DFT results

Ge3Si (P-4m2), +4.5% uniaxial strain along [001], other dimensions held by PBEsol => elastic strain energy 16.90 meV atom⁻¹, uniaxial stress σ (positive in tension) 5.390 GPa
tetragonal ordered Na₀.₅Li₀.₅Cl (P4/mmm, No. 123) by PET-OMAD-S (machine-learned potential) => LiCl–NaCl mixing energy (Fm-3m endmembers as reference) 38.85 meV atom⁻¹
Ruddlesden-Popper barium orthostannate, uniaxial strain ∥ [001]: +0.8% by optB88-vdW => volume per atom 17.3 Å³ per atom [experiment: unstrained Ba2SnO4 (I4/mmm): volume 16.17 Å³/atom (diffraction)]
zinc-blende boron phosphide by PBE => volume per atom 11.7 Å³ per atom [experiment: volume 11.77 Å³/atom (diffraction)]